First-principles data

B2 AgMg(110) surface (Pm3̄m), 9.3 Å thick layer by PBEsol+D3 → N(E) within ~0.2 eV of E_F 0.319 states/eV per atom
ordered WSe₁.₇₅S₀.₂₅ (R3m), sheet, 2-layer-thick film by LDA → theoretical band gap 1.31 eV
Li₂MnN₂ (P3̄m1), C replacing N, 12.5% C-doped by r²SCAN → lattice parameter a 3.027 Å, cell parameter along the c axis 5.290 Å, doped-site bond distance d_avg, averaged over the 6 nearest neighbours 2.016 Å, volume change per atom 1.526 %
ordered W₀.₅Mo₀.₅ (Amm2) by GGA-PBE → volume per atom 16.0 A^3/atom
GaLaMg (P31m), Sn replacing Mg, 1-in-9 replacement by PET-OMat-S (machine-learned potential) → substitutional energy -0.59 eV
Al₂AsCaGa(112̄0) surface (P3m1), 4.2 Å thick layer by LDA (remark: doubtful: it includes the strain energy of another functional's geometry) → γ_surf 0.83 J m-2
cubic lanthanum aluminate by SevenNet-l3i5 (machine-learned potential) → volume per atom 11.1 A^3/atom; vs experiment: volume = 11.11 Å³/atom (diffraction)
CrMoN₂ (P3m1), neutral N vacancy (site 1 of 4), 32-site supercell by r²SCAN → N(E) within ~0.4 eV of E_F 0.506 states/eV per atom
Cu3Au-type Pt₃V by r²SCAN → N(E) within ~0.4 eV of E_F 0.864 states/eV per atom, spin polarization near the Fermi level 60.49 %, max. atomic spin moment m_s 1.660 Bohr magnetons; vs experiment: Pt3V (phase not stated): ordered moment = 1 μB (for V, 1.7 K, atomically ordered)
CGe₃ (P3m1) by GGA-PBEsol (remark: doubtful) → N(E) within ~0.4 eV of E_F 0.179 states/eV per atom
Nb2CN (Imm2), S substituting for N, 1 in 8 by GGA-PBE → substitutional energy 0.85 eV
Cd₂Mg₃O₆Zn (C2/m) by GGA-PBE → volume per atom 11.1 A^3/atom